DFT results

TiS (titanium monosulfide) in P-6m2, (11-20) face, 11.3 Å film by DFT-PBEsol => average nearest-neighbor distance ⟨d_NN⟩ 2.423 angstrom, slab thickness between the outermost nuclei 9.999 angstrom, shortest interatomic distance 2.385 angstrom
TiHf2NbO8 in Pmmm by DFT-PBE (remark: doubtful: the run may have ended in a false, metastable or unconverged electronic or spin state) => largest local spin magnetic moment μ_spin 0.000 Bohr magnetons
Sn₆CuAu₅ in P-3m1 by PET-OMAD-S (machine-learned potential) => shear modulus (VRH average) 25.78 GPa, aggregate Young's modulus Y (VRH) 70.26 GPa, elastic stiffness c11 110.5 GPa, elastic stiffness c12 73.77 GPa, elastic stiffness c13 62.51 GPa, elastic stiffness c33 153.0 GPa
ZnMg₂O₃ in Immm, As replacing O (site 1 of 2), 6.67% As by WC => computed largest eigenvalue gap in the neighborhood of the Fermi level 0.978 eV, computed ε(lowest unoccupied) − ε(highest occupied) 0.033 eV
(10-10)-oriented wurtzite tin carbide surface in P6₃mc, 12.3 Å film, hydrogen-capped by DFT-PBEsol => EA 2.80 eV
Ni₃PtCo₃Fe in P-4m2, Mn replacing Co (next to 4 Co, 4 Ni and 4 Pt), 1 in 12 by SevenNet-l3i5 (machine-learned potential) => substitutional energy -0.22 eV
(11-20)-oriented AlB2-type Al₂Th surface, 11.0 Å film by DFT-r2SCAN => work function Φ 4.10 eV
Sn₂GeSi₅ in R3m, neutral Si-site vacancy (next to 4 Sn), 32-atom cell, from the pure elements by DFT-PBEsol => energy of formation 1.02 eV
Ga₂InAlO₆ in Cm by r2SCAN+D3(BJ) (remark: doubtful: it includes the strain energy of another functional's geometry) => ΔE_f -2.28 eV/atom
GaInPSb in P3m1, Si replacing P (next to 1 Ga and 3 In), 1 in 8 by DFT-PBEsol => substitutional energy 1.04 eV
(110)-oriented chalcopyrite copper aluminum ditelluride surface, 6.4 Å film by DFT-PBEsol => EA 5.00 eV
Sn3SSe5 in Cm, sheet, 4 layers by DFT-HSE06 => computed band gap 1.39 eV [expt.: bulk Sn3SSe5 (alloy, P-3m1): optical gap 1.41 eV (300 K, piezoreflectance)]
TiHfS₂Se₂ in P2/m by PBE+D3(BJ) => lattice constant a 5.826 angstrom, length of lattice vector b 3.545 angstrom, unit-cell parameter c 6.143 angstrom, density ρ 5.870 g/cc, average nearest-neighbor distance ⟨d_NN⟩ 2.495 angstrom, β (conventional cell) 91.14 °
(11-20)-oriented NaKF₂ surface in R-3m, 5.2 Å film by HSE06@PBE => ionization potential 7.50 eV
(001)-oriented Sn₄Ni₃ surface in C2/m, 15.0 Å film by DFT-PBEsol => average nearest-neighbor distance ⟨d_NN⟩ 2.548 angstrom, slab thickness between the outermost nuclei 13.12 angstrom, shortest interatomic distance 2.461 angstrom
Na2Zn in I4/mcm, (101) surface, 4.5 Å film by PBE+D3(BJ) => near-Fermi-level density of states (DOS, window half-width ≈ 0.2 eV) 0.440 states/eV per atom
OsMnTi₂ in Fm-3m by DFT-PBE (remark: doubtful) => spin polarization near E_F -39.92 %, largest local spin magnetic moment μ_spin 0.832 Bohr magnetons
Ga₂In₂SSe₃ in P3m1 by PBE+D3(BJ) => ΔE_f -0.51 eV/atom
(0001)-oriented Ru₃Mo surface in P6₃/mmc, 6.5 Å film by DFT-PBEsol => average nearest-neighbor distance ⟨d_NN⟩ 2.588 angstrom, slab thickness between the outermost nuclei 4.155 angstrom, shortest interatomic distance 2.568 angstrom
(100)-oriented Ge₂Si surface in C2/m, 17.8 Å film, hydrogen-capped by DFT-r2SCAN => EA 3.42 eV
W₃CrTa₄N₈ in P3m1 by MS2 => near-Fermi-level density of states (DOS, window half-width ≈ 0.4 eV) 0.250 states/eV per atom, spin polarization near E_F 16.43 %, largest local spin magnetic moment μ_spin 2.498 Bohr magnetons
Ga₃InSb₄ in P-43m by PET-MAD-S 1.6 (machine-learned potential) => ΔE_f -0.22 eV/atom
Al₃Sc₅N₈ in C2/m, neutral Al-site vacancy (site 2 of 2), 32-atom cell, from the pure elements by DFT-r2SCAN => energy of formation 8.51 eV
Si3Ge5 in P-43m, neutral Si interstitial, 32-atom cell, Si-rich by DFT-PBE => energy of formation 3.67 eV